DFT results

[SevenNet-l3i5 (machine-learned potential)] TiAlGa2O6 (R3): volume = 10.0 Å³/atom
[HSE06@PBE] NaSr₂O₆Cl (Fm-3m, no. 225), V_O×, supercell of 40 atoms: calculated widest gap near the Fermi level = 2.434 eV, calculated gap between filled and empty levels = 2.434 eV
[PBEsol] ordered In₀.₅Al₀.₅P (P3m1, no. 156): mean electron mass = 0.35 m_e
[PBE] ScIn₃O₆ (R3, no. 146): volume = 13.1 Å³/atom
[PBEsol] zinc-blende ZnS: volume = 19.2 Å³/atom; vs experimental value: volume = 19.09 Å³/atom (diffraction)
[r2SCAN] FeRu (P4/mmm) (remark: doubtful: it includes the strain energy of another functional's geometry): energy of mixing from Ru and Fe in the Fm-3m structure = 53.45 meV/atom
[PBE] Fe₄CoNi₂ (0001) surface (R-3m, no. 166), 17.2 Å thick film: density of states within about 0.2 eV of the Fermi level = 1.054 states/eV per atom, spin polarisation near the Fermi level = -64.12 %, largest spin moment on one atom = 3.002 μB
[PBEsol] ordered Ge₀.₅Si₀.₅O₂ (010) surface (Pc, no. 7), 7.1 Å thick film: surface energy = 1.52 J/m2
[PBEsol] ScInO3 (P63/mmc), neutral O vacancy (3-fold site), 30-atom cell, from the pure elements (remark: doubtful): defect formation energy = 6.37 eV
[PBE] titanium monosilicide (Cmmm, no. 65): density of states within about 0.4 eV of the Fermi level = 0.620 states/eV per atom
[LDA] CoPt, (11-20) film, about 8 Å thick ({110} on the underlying cubic axes), with Fe for the outermost Co: work function = 5.16 eV
[PBE0@PBE] ordered Ga₀.₂₅Al₀.₇₅N (11-20) surface (P3m1, no. 156), 4.7 Å thick film: calculated smallest direct gap = 3.774 eV; vs experimental value: Ga0.25Al0.75N (alloy, wurtzite, P63mc): band gap = 5.25 eV (film, 300 K, deep-UV photoluminescence)
[PET-OMAD-S (machine-learned potential)] GST124 (R-3m, no. 166), Cd_Sb, 1 of 8 replaced: substitution energy = -0.33 eV
[PBEsol] silica (100) surface (Pna2₁, no. 33), 10.2 Å thick film: electron affinity = 4.63 eV; vs experimental value: SiO2 (amorphous): electron affinity = 0.9 eV (300 K, approximate)
[HSE06+D4] ordered Hg₀.₈Zn₀.₂S (R3m, no. 160): calculated smallest direct gap = 0.639 eV
[PBEsol] TiNbB₂ (010) surface (Amm2, no. 38), 4.9 Å thick film: surface energy = 3.86 J/m2
[rev-vdW-DF2] GeTiO3 (R-3): volume = 14.1 Å³/atom
[r2SCAN] MoO2 (Fd-3m): density of states within about 0.4 eV of the Fermi level = 0.657 states/eV per atom
[LDA] ordered WSe₀.₂₅Te₁.₇₅ (Pm, no. 6): density of states within about 0.4 eV of the Fermi level = 0.293 states/eV per atom
[PBEsol] SrAl₄ (I4/mmm, no. 139): lattice constant a = 4.412 Å, lattice constant c = 11.19 Å; vs experimental value: a = 4.46 Å (BaAl4 type (D1_3), X-ray diffraction)
[PBEsol] HfZrGe2O8 (I-4m2): lattice constant a = 6.678 Å, lattice constant c = 6.253 Å
[LDA] PbCdSeTe (11-20) surface (R3m, no. 160), 6.4 Å thick film: ionization energy = 5.14 eV
[PBE+D3(BJ)] TeSe (P3221), neutral Se vacancy, 24-atom cell: mean outward shift of the defect site's first shell of neighbours = -1.156 Å, largest shift of a host atom = 2.312 Å
[PBEsol+SOC] HfTaPd₂Si₄ (Pm, no. 6), Pt_Pd (site 1 of 2), 25% Pt-doped, at a (100) biaxial strain of -1% (ordered structure's axes): density of states within about 0.4 eV of the Fermi level = 0.387 states/eV per atom